First-principles data

At the hybrid DFT (HSE06) level, B3 beryllium telluride (-2.25% uniaxial strain parallel to [110]) shows a calculated energy band gap of 2.45 eV. Experimentally, unstrained BeTe (zincblende, F-43m) has a band gap of 2.7 eV.
At the TASK level, ordered Ba₀.₇₅Ca₀.₂₅HN [I4mm, tetragonal] shows a calculated energy band gap of 3.08 eV.
At the rSCAN level, TaTiNbAu [P4mm, tetragonal] (at the lattice parameters of HfTiNbAu) shows a calculated energy band gap of 0.00 eV.
According to r2SCAN+SOC, SrPbP [P4/nmm] has a calculated energy band gap of 0.00 eV.
At the r2SCAN+SOC level, CaB₂HfO₆ [R3̄c, rhombohedral] (under biaxial strain of -1.2% in the (0001) plane) shows a calculated energy band gap of 5.70 eV.
At the rev-vdW-DF2 level, AlBN2 [Pm] (+2% uniaxial strain along [100]) shows a calculated energy band gap of 1.59 eV.
At the rVV10 level, Ca2HfTaSb4 [P2/m] shows a calculated energy band gap of 0.00 eV.
According to M11, monoclinic digallium trisulfide (-1.5% uniaxial strain parallel to [010]) has a calculated energy band gap of 7.83 eV. As measured, unstrained Ga2S3 (Cc) has a band gap of 2.8 eV.
According to HSE06+D3(BJ), ordered Si₀.₇₅Ge₀.₂₅SSe [P1, triclinic] has a calculated energy band gap of 2.96 eV.
According to HSE06+D3(BJ), ordered ZrSe₁.₅Te₀.₅ [P3m1, trigonal] (at the lattice parameters of Pt₂Se₃Te) has a calculated energy band gap of 0.00 eV.
According to DFT-PBEsol, PtTe₅ [P2/m, monoclinic] (+1.12% shear, axes [010] and [100]) has a calculated energy band gap of 0.00 eV.
At the GW (G0W0@r2SCAN) level, Al₂CO (aluminium monoxycarbide) [R3̄m, rhombohedral] (under biaxial strain of +0.75% in the (101̄0) plane) shows a calculated energy band gap of 2.06 eV.
According to hybrid DFT (HSE06), ordered SrSi₁.₅Ge₀.₅O₅ [P1̄, triclinic] has a calculated energy band gap of 5.81 eV.
According to hybrid DFT (HSE06), Ti₂Cu₃ [C2/m, monoclinic] has a calculated energy band gap of 0.00 eV.
At the hybrid DFT (HSE06) level, In₂Al₂N₃P [P3m1, trigonal] shows a calculated energy band gap of 0.00 eV.
At the hybrid DFT (HSE06) level, PtAg3 [Pm-3m] (+3% uniaxial strain along [111]) shows a calculated energy band gap of 0.00 eV.